Experimentally, Ge (Fd-3m) has a volume of 22.63 Å³/atom (diffraction). At the BLYP level, diamond-cubic Ge [Fd-3m] shows a volume of 25.7 Å³ per atom.

Experiment gives S (Fddd) a bulk modulus of 7.8 GPa (298 K). According to PET-OMat-S (machine-learned potential), S [#154] (remark: doubtful: the cell is unstable against strain in DFT) has a bulk modulus of 6 GPa.